Calculated properties

DFT (LDA) run on lithium metagermanate (Li₂GeO₃) (No. 36) finished: lattice parameter a = 9.446 Å, cell parameter along the b axis = 5.361 Å, c = 4.783 Å; vs experiment: a = 9.634, b = 5.481, c = 4.843 Å (diffraction, on the paper's own axes)
PBE0 run on inverse spinel NiFe2O4 (Imma) finished: G_iso = 79.2 GPa, polycrystalline elastic modulus E = 210 GPa, isotropic Poisson's ratio = 0.326; vs experiment: NiFe2O4 (Fd-3m): shear modulus = 73.4 GPa (polycrystal, 298 K), Young's modulus = 180 GPa, Poisson's ratio = 0.327 (polycrystal, 298 K)
r2SCAN0 run on CuAl2-type diiron boride finished: magnetic moment per atom = 1.94 μB/atom; vs experiment: saturation moment per atom = 1.27 μB (extrapolated to 0 K)
r2SCAN0 run on beta-thorium disilicide finished: lattice parameter a = 4.104 Å, c = 4.165 Å; vs experiment: a = 4.136, c = 4.126 Å (X-ray diffraction)
MS2 run on cubic perovskite thallium manganese chloride finished: elastic stiffness constant C33 = 69.0 GPa, elastic stiffness constant C44 = 17.3 GPa, elastic stiffness constant C66 = 17.3 GPa
revTPSS run on K₂CeP₂O₈ (No. 141) finished: formation energy per atom = -2.59 eV atom⁻¹
r2SCAN+rVV10 run on Nb₂Mn₄O₉ (No. 165) finished: calculated direct band gap = 1.91 eV
DD-RSH-CAM with spin-orbit coupling run on bismuth selenoiodide (BiSeI) (No. 62), geometry: r2SCAN-rVV10 finished: calculated bandgap energy = 1.61 eV; vs experiment: band gap = 1.29 eV (powder, diffuse reflectance)
vdW-DF3-opt2 run on L12 PtFe₃ (No. 221) finished: spin contribution to the Fe magnetic moment = 2.69 μ_B, spin contribution to the Pt magnetic moment = 0.39 μ_B; vs experiment: ordered moment = 2.7 μB (Cu3Au type, for Fe, 4.2 K, atomically ordered), ordered moment = 0.5 μB (Cu3Au type, for Pt, 4.2 K, atomically ordered)
G0W0@r2SCAN run on LaSbS2Br2 (P21/c), on the r2SCAN+rVV10 structure finished: calculated direct band gap = 3.58 eV
hybrid DFT (HSE06) run on TiCl4 (P21/c) (remark: it relaxed far from the starting structure) finished: formation energy per atom = -1.74 eV atom⁻¹
vdW-DF-cx run on rock-salt calcium oxide (No. 225) finished: cell volume per atom = 13.6 Å³ per atom; vs experiment: volume = 13.92 Å³/atom (298 K, diffraction)
vdW-DF2 run on Fe₂BP₃O₁₂ (No. 176) finished: cell volume per atom = 12.2 Å³ per atom; vs experiment: volume = 11.49 Å³/atom (293 K, diffraction)
B3LYP run on C40 chromium disilicide finished: calculated direct band gap = 1.92 eV; vs experiment: smallest direct gap = 0.67 eV (optical absorption)
OFR2 run on rutile magnesium fluoride (No. 136) finished: bulk modulus = 105 GPa; vs experiment: bulk modulus = 101.5 GPa (rutile, single crystal, 293 K, adiabatic, Hill average from single-crystal constants, ultrasonic pulse)
BEEF-vdW run on L21 InMnNi₂ finished: lattice parameter a = 6.113 Å; vs experiment: a = 6.071 Å (X-ray diffraction)